Calculated properties

At the LDA level, the (11$\bar{2}$0) surface of CdHgSSe [#156] (8.4 Å thick) shows an E$_{surf}$ of 0.3 J m-2. At the PBEsol level, the (100) surface of CFe$_{2}$SiTh [#63] (7.7 Å thick) shows an electronic density of states near the Fermi level (within about 0.2 eV) of 0.848 states/eV per atom, a DOS spin polarization near E$_{F}$ of -26.86 % and a maximum atom-resolved spin moment of 1.040 Bohr magnetons. According to PBEsol, a neutral Ga-on-Sc antisite in ScIn2GaN4 [P3m1] (32-atom cell) has a mean radial displacement of the defect's first coordination shell (positive outward) of -0.090 Å and a maximum host-atom displacement Δr$_{max}$ of 0.093 Å. At the PBEsol level, N$_{O}$ in O'3-sodium nickel oxide [#12] (12.5% N substitution) shows a length of lattice vector a of 5.084 Å, a lattice parameter b of 2.928 Å, a c of 5.464 Å, an average nearest-neighbor distance at the 2-coordinate dopant site of 1.872 Å and a relative change in mean atomic volume of -1.149 %. According to PBE, the (111) surface of NiSi$_{2}$ (nickel disilicide) [#225] (15.6 Å thick) (remark: doubtful: it includes the strain energy of another functional's geometry) has an E$_{surf}$ of 1.0 J m-2. According to PBEsol, the (100) surface of Pb$_{2}$SSe [#31] (8.6 Å thick) has an average nearest-neighbor distance of 2.781 Å, a slab thickness d between the centres of the outermost atoms of 6.434 Å and a shortest interatomic contact of 2.727 Å. At the PBEsol level, Nb$_{Ti}$ (site 3 of 3) in O$_{8}$Ti$_{3}$Zr [#6] (1-in-6 replacement) shows an energy of substitution of 1.8 eV. At the PBEsol level, In$_{Al}$[0] in AlInO$_{3}$ [#155] (40-atom cell, chemical potentials of the pure elements) shows an E$_{f}$ of 3.8 eV. At the r2SCAN level, the (001) surface of diamond cubic Si [Fd-3m] (10.9 Å film, hydrogen-capped) (remark: doubtful: it includes the strain energy of another functional's geometry) shows a surface energy referenced to the bulk and molecular H$_{2}$ of 0.524 J m-2. According to LDA, Se$_{Cd}$[0] (site 2 of 2) in a sheet of AsCd$_{2}$PSe$_{6}$ (30-atom cell, chemical potentials of the pure elements) has an E$_{f}$ of 2.6 eV. At the PBE+D3 level, Cd$_{5}$MgO$_{6}$ [#8] shows an E$_{f}$ of -1.3 eV per atom. According to MACE-MPA-0 (machine-learned potential), S$_{N}$ in Sr$_{2}$NCl (strontium nitride chloride) [#166] (1-in-7 replacement) has an energy of substitution of -1.6 eV. At the MACE-MPA-0 (machine-learned potential) level, the (11$\bar{2}$0) surface of IrRh$_{2}$ [#164] (5.4 Å thick) shows an E$_{surf}$ of 2.6 J m-2. At the PBEsol level, hexagonal InGaO3 [P63/mmc] shows a length of lattice vector a of 3.329 Å and a c of 12.06 Å. In the lab, InGaO3 (P63/mmc) shows a = 3.31, c = 12.039 Å (database record of J. Inorg. Nucl. Chem. 30). At the PBEsol level, ilmenite-type magnesium metastannate shows a mean high-frequency relative permittivity of 3.869, a directionally averaged long-wavelength refractive index of 1.967 and a birefringence (n$_{e}$ − n$_{o}$) of -0.092. According to PBEsol, the (110) surface of L10 GaMn (9.4 Å thick) has an E$_{surf}$ of 1.7 J m-2.